When L12 CoPt3 is calculated with vdW-DF2, the isotropic shear modulus is 57.2 GPa, the isotropic Young's modulus is 153 GPa, the isotropic Poisson's ratio is 0.336, the elastic constant C11 is 214 GPa, the elastic constant C12 is 126 GPa and the elastic constant C13 is 126 GPa. When it is measured, the C11 is 297 GPa (L12 ordered (Cu3Au type), single crystal, 300 K, inelastic neutron scattering).
We ran vdW-DF2 on fcc Ca and found that its isotropic shear modulus is 6.22 GPa, its isotropic Young's modulus is 16.7 GPa, its isotropic Poisson's ratio is 0.340, its elastic constant C11 is 21.8 GPa, its elastic constant C12 is 15.1 GPa and its elastic constant C13 is 15.1 GPa. In experiments on it, the shear modulus is 7.9 GPa, the Young's modulus is 19.6 GPa (fcc, 300 K, annealed), the Poisson's ratio is 0.31 (polycrystal, 295 K), the C11 is 22.8 GPa (single crystal) and the C12 is 18.2 GPa.